DFT results

Crystal; Symmetry; observed; Functional; Remark; Result
Zr4Mn5Ni3; Amm2, orthorhombic; -; r2SCAN meta-GGA; -; "density 7.32 g/cm³; energy above competing phases 42 meV/atom; cohesive energy 4.65 eV/atom; states at Fermi level 0.76 per eV per atom"
LiZn4N3; Imm2; -; HSE06 hybrid DFT; -; calculated band gap 0.6 eV
La3Ni4Ge4; Immm, orthorhombic; -; r2SCAN meta-GGA; -; calculated band gap 0.0 eV
KNiO(PO4); Pna2_1, orthorhombic; -; r²SCAN+U; -; "density 3.44 g/cm³; energy above competing phases 154 meV/atom; states at Fermi level 0.16 per eV per atom"
PbSnF6; R-3, rhombohedral; -; HSE06 hybrid DFT; -; calculated band gap 6.6 eV
SrPdGe3; I4mm; -; r2SCAN meta-GGA; -; net moment 0.0 μB/atom
CsSbCl6; F-43m, cubic; -; HSEsol; -; volume 35 Å³/atom
CsCo2S2; I4/mmm, tetragonal; -; r2SCAN meta-GGA; the magnetic order is undecided; "largest atomic moment 2.22 μB; magnetisation 0.00 T; size of the spin polarisation at Fermi level 0.0 %; lead of parallel spins over the best other order 0.0 meV per magnetic atom"
icosahedral boron arsenide (B6As); -; density 3.583 g/cm³ (boron carbide type, rhombohedral, 300 K, X-ray); r2SCAN meta-GGA; -; "density 3.59 g/cm³; energy above competing phases -180 meV/atom; cohesive energy 5.93 eV/atom"
BeSb2; I4_1/amd, tetragonal; -; r2SCAN meta-GGA; -; "density 5.35 g/cm³; energy above competing phases -6 meV/atom; states at Fermi level 0.02 per eV per atom"
MoPO4; Cmcm, orthorhombic; -; HSE06 hybrid DFT; -; "largest atomic moment 1.69 μB; magnetisation 0.00 T; lead of parallel spins over the best other order -65 meV per magnetic atom"
BaCrI4; I4/mcm, tetragonal; -; DFT (PBE); -; "largest atomic moment 3.64 μB; magnetisation 0.00 T; lead of parallel spins over the best other order -8.7 meV per magnetic atom"
CuMn2InSe4; P42/nmc; -; DFT (PBE); -; "density 4.59 g/cm³; energy above competing phases 44 meV/atom; cohesive energy 3.41 eV/atom"
CoFeAlO4; Imma; -; r²SCAN+U; -; volume 10 Å³/atom
RbCu3O2; C2/c, monoclinic; -; r²SCAN, under hydrostatic pressure; -; bulk modulus under hydrostatic pressure 13 GPa
Gd4Rh7Pb6; Im-3m, cubic; -; r2SCAN meta-GGA; -; "largest atomic moment 7.08 μB; magnetisation 0.95 T; size of the spin polarisation at Fermi level 20 %; lead of parallel spins over the best other order 1 meV per magnetic atom"
C14 ScFe2; P63/mmc; -; r2SCAN meta-GGA; -; bulk modulus 113 GPa
AgFe2VO6; Fdd2, orthorhombic; -; DFT (PBE); -; energy of formation -1.5 eV/atom
PdSbO4; I41md; -; r2SCAN meta-GGA; -; volume 12 Å³/atom
A-type La2O3; -; La2O3 (C-form, Ia-3): optical gap 5.6 eV (film, onset of strong absorption, UV absorption edge); HSE06 hybrid DFT; -; calculated least direct gap 5.41 eV
thoreaulite (SnTa2O6); -; SnTa2O6 (Cc): volume 12.85 Å³/atom (diffraction); DFT (PBE); -; volume 13 Å³/atom
MnIn3P3Se; R3m, rhombohedral; -; r2SCAN meta-GGA; -; "shear modulus 28 GPa; Young's modulus 73 GPa"
1T-TiSe2; -; -; r²SCAN+rVV10; -; energy of formation -1.3 eV/atom
Na3Ag2Br5; I4/mmm, tetragonal; -; HSEsol; -; volume 25 Å³/atom
Cs2LiBi; Cmcm; -; r²SCAN+rVV10; -; volume 45 Å³/atom
B2F4; P2_1/c, monoclinic; -; optB86b-vdW; -; calculated band gap 4.9 eV
LiCaH3; Pm-3m, cubic; -; r²SCAN+rVV10; -; volume 9 Å³/atom
GeSe2; Fdd2, orthorhombic; GeSe2 (amorphous): optical gap 2.25 eV; HSE06 hybrid DFT; -; calculated band gap 2.5 eV
Ge5As2Te8; P-3m1, trigonal; -; r²SCAN+rVV10; -; energy of formation 0.0 eV/atom
Cs2NiTe2; P-1, triclinic; -; r2SCAN meta-GGA; -; energy of formation -0.8 eV/atom
GdNiIn2; Cmcm, orthorhombic; -; r2SCAN meta-GGA; -; "density 8.86 g/cm³; energy above competing phases -22 meV/atom; cohesive energy 3.87 eV/atom; states at Fermi level 0.43 per eV per atom"
EuMgGe; Pnma; -; r2SCAN meta-GGA; -; volume 24 Å³/atom